{"compound": "Pb2SnNb3O9 (lead tin niobium oxide)", "space_group": "Cmmm, no. 65", "system": "strained +2.25% in shear between [100] and [001]", "method": "GGA-PBEsol", "DOS near EF (about ±0.4 eV) [states/eV per atom]": 0.358, "strain energy [meV atom⁻¹]": 0.344, "shearing stress [GPa]": 0.422}
{"compound": "UAu2", "space_group": "Cmmm", "system": "+3% biaxial strain in the (001) plane, other dimensions held", "method": "r²SCAN-L", "remark": "doubtful: the cells may be in different spin or electronic states, so their differences needn't come from the stated change", "DOS near EF (about ±0.4 eV) [states/eV per atom]": 1.290, "maximum spin magnetic moment on a single atom [Bohr magnetons]": 2.914, "experimental value": "unstrained UAu2 (P6/mmm): ordered moment 1 μB (for U, 2 K, magnetometry and neutron diffraction)"}
{"compound": "Co3B", "space_group": "I-42m", "method": "SOGGA", "DOS near EF (about ±0.4 eV) [states/eV per atom]": 1.087, "near-EF spin polarization [%]": -49.35, "maximum spin magnetic moment on a single atom [Bohr magnetons]": 1.278, "experimental value": "Co3B (Pnma): ordered moment 1.116 μB (for Co, saturation magnetization)"}
{"compound": "NaLaNiCuAs2", "space_group": "P-6m2, no. 187", "system": "(0001) plane strained biaxially by -0.8%", "method": "r²SCAN", "DOS near EF (about ±0.4 eV) [states/eV per atom]": 0.475, "strain energy [meV atom⁻¹]": 1.662, "avg. in-plane stress (+ = tension) [GPa]": -1.660}
{"compound": "MnRhAsO", "space_group": "Pmmn, no. 59", "system": "AFM ↑↑↓↓", "method": "r²SCAN", "DOS near EF (about ±0.4 eV) [states/eV per atom]": 0.331, "maximum spin magnetic moment on a single atom [Bohr magnetons]": 4.165, "E − E(FM start) [meV per Mn atom]": 36.20}
{"compound": "Ti-Fe-Al compound Ti6Fe5Al", "space_group": "Immm, no. 71", "system": "P = 8 GPa", "method": "r²SCAN", "DOS near EF (about ±0.4 eV) [states/eV per atom]": 0.674}
{"compound": "V-Pd-Pt compound VPdPt", "space_group": "Pmmm, no. 47", "method": "LDA", "DOS near EF (about ±0.4 eV) [states/eV per atom]": 0.796}
{"compound": "Sc-Hf-Zr-Al compound Sc2HfZr3Al6", "space_group": "C2, no. 5", "method": "r²SCAN", "DOS near EF (about ±0.4 eV) [states/eV per atom]": 0.699, "ΔE relative to the Imm2 ordered structure (33% unlike pairs) [meV atom⁻¹]": -3.764}
{"compound": "Ir-Cu compound IrCu11", "space_group": "P-62m, no. 189", "system": "(11-20) plane strained biaxially by +3%", "method": "vdW-DF3-opt1", "DOS near EF (about ±0.4 eV) [states/eV per atom]": 0.441}
{"compound": "HfZrSe2Te2", "space_group": "P-3m1, no. 164", "system": "(0001) plane strained biaxially by +1%", "method": "LDA+SOC", "DOS near EF (about ±0.4 eV) [states/eV per atom]": 0.302}
{"compound": "ordered Ge1.25Si1.75C", "space_group": "Pm, no. 6", "system": "P = 5 GPa", "method": "GGA-PBEsol", "DOS near EF (about ±0.4 eV) [states/eV per atom]": 0.117}
{"compound": "TaMnSe5 (tantalum manganese selenide)", "space_group": "P2_1/m, no. 11", "system": "uniaxially strained by +1.5% along [010]", "method": "r²SCAN+rVV10", "remark": "not the ground state", "DOS near EF (about ±0.4 eV) [states/eV per atom]": 0.278, "near-EF spin polarization [%]": 67.44, "maximum spin magnetic moment on a single atom [Bohr magnetons]": 3.817}
{"compound": "Pd2VMo2Se10 (palladium vanadium molybdenum selenide)", "space_group": "P-3m1, no. 164", "method": "r²SCAN+rVV10", "DOS near EF (about ±0.4 eV) [states/eV per atom]": 0.575, "near-EF spin polarization [%]": 21.29, "maximum spin magnetic moment on a single atom [Bohr magnetons]": 1.528}
{"compound": "TiNi3Ge2 (titanium nickel germanide)", "space_group": "P6_3/mmc, no. 194", "method": "TPSS", "DOS near EF (about ±0.4 eV) [states/eV per atom]": 0.707}
{"compound": "Y4In2O (yttrium indium oxide)", "space_group": "P2_1/m, no. 11", "system": "(001) plane strained biaxially by -2%", "method": "SOGGA11", "DOS near EF (about ±0.4 eV) [states/eV per atom]": 0.614}
{"compound": "ZrSnTe10 (zirconium tin telluride)", "space_group": "Amm2, no. 38", "system": "P = 6 GPa", "method": "r²SCAN+rVV10", "DOS near EF (about ±0.4 eV) [states/eV per atom]": 0.352}
{"compound": "Ir-Rh-Al-Ga compound Ir2Rh4Al3Ga3", "space_group": "Pmmm, no. 47", "system": "uniaxially strained by +0.8% along [100]", "method": "HSE", "remark": "doubtful: the average over energy may be far from the value at the Fermi level itself, and can even change the other way", "DOS near EF (about ±0.4 eV) [states/eV per atom]": 0.234}
{"compound": "Mn-Fe-Pt-Ni compound MnFePtNi", "space_group": "Pmmm, no. 47", "system": "(001) plane strained biaxially by -0.75%", "method": "GGA-PBEsol", "DOS near EF (about ±0.4 eV) [states/eV per atom]": 0.914, "maximum spin magnetic moment on a single atom [Bohr magnetons]": 3.066, "strain energy [meV atom⁻¹]": 1.166, "avg. in-plane stress (+ = tension) [GPa]": -2.082}
{"compound": "TiMo2S8 (titanium molybdenum sulfide)", "space_group": "C2/m, no. 12", "system": "keeping the ZrMo2S8 lattice", "method": "rev-vdW-DF2", "DOS near EF (about ±0.4 eV) [states/eV per atom]": 0.373}
{"compound": "Ag3CoCu6Al2", "space_group": "Cm", "method": "GGA-PBEsol", "DOS near EF (about ±0.4 eV) [states/eV per atom]": 0.514, "near-EF spin polarization [%]": -37.33, "maximum spin magnetic moment on a single atom [Bohr magnetons]": 1.517}
{"compound": "Au3Ga3Se4Te2", "space_group": "Cm, no. 8", "system": "keeping the In3Ga3Se4Te2 lattice", "method": "rVV10", "DOS near EF (about ±0.4 eV) [states/eV per atom]": 0.381}
{"compound": "Ta-Nb compound Ta2Nb9", "space_group": "C2/m, no. 12", "system": "uniaxially strained by +3% along [001]", "method": "GGA-PBEsol", "DOS near EF (about ±0.4 eV) [states/eV per atom]": 1.384, "strain energy [meV atom⁻¹]": 4.608, "axial stress under uniaxial loading (tensile positive) [GPa]": 2.729}
{"compound": "Pb7SiC4", "space_group": "P3m1, no. 156", "method": "SCAN", "DOS near EF (about ±0.4 eV) [states/eV per atom]": 0.299}
{"compound": "Ti2NiF9 (titanium nickel fluoride)", "space_group": "P-3m1, no. 164", "method": "PBEsol+SOC", "DOS near EF (about ±0.4 eV) [states/eV per atom]": 0.699, "maximum spin magnetic moment on a single atom [Bohr magnetons]": 1.444, "maximum absolute local orbital moment [Bohr magnetons]": 0.165}
{"compound": "NbPd3Ge2 (niobium palladium germanide)", "space_group": "P6_3/mmc, no. 194", "system": "keeping the NbNi3Ge2 lattice", "method": "MS2", "DOS near EF (about ±0.4 eV) [states/eV per atom]": 0.570}
{"compound": "V-Ru compound V3Ru2", "space_group": "C2/c, no. 15", "system": "keeping the V3Co2 lattice", "method": "r²SCAN+rVV10", "DOS near EF (about ±0.4 eV) [states/eV per atom]": 0.894}
{"compound": "Ti3Ni4Ge4 (titanium nickel germanide)", "space_group": "Immm, no. 71", "system": "P = 3 GPa", "method": "GGA-PBEsol", "remark": "doubtful: the average over energy may be far from the value at the Fermi level itself, and can even change the other way", "DOS near EF (about ±0.4 eV) [states/eV per atom]": 0.590}
{"compound": "Ba3SrRh2O9 (barium strontium rhodium oxide)", "space_group": "P-3m1, no. 164", "system": "P = 3 GPa", "method": "GGA-PBEsol", "DOS near EF (about ±0.4 eV) [states/eV per atom]": 0.476, "near-EF spin polarization [%]": -28.87, "maximum spin magnetic moment on a single atom [Bohr magnetons]": 1.053}
{"compound": "Ca2Ta3O8 (calcium tantalum oxide)", "space_group": "C2/m, no. 12", "method": "r²SCAN", "DOS near EF (about ±0.4 eV) [states/eV per atom]": 0.239}
{"compound": "Mo4GaTe4Se4", "space_group": "F-43m, no. 216", "system": "+1.5% equibiaxial strain in (001), other strain components zero", "method": "TM", "DOS near EF (about ±0.4 eV) [states/eV per atom]": 0.553}
{"compound": "HfW4Se5Te5", "space_group": "P3m1", "method": "r²SCAN+rVV10", "DOS near EF (about ±0.4 eV) [states/eV per atom]": 0.476}
{"compound": "Fe-Mo-Co compound FeMoCo16", "space_group": "C2/m, no. 12", "method": "HSE", "DOS near EF (about ±0.4 eV) [states/eV per atom]": 0.318, "near-EF spin polarization [%]": 1.49, "maximum spin magnetic moment on a single atom [Bohr magnetons]": 3.260}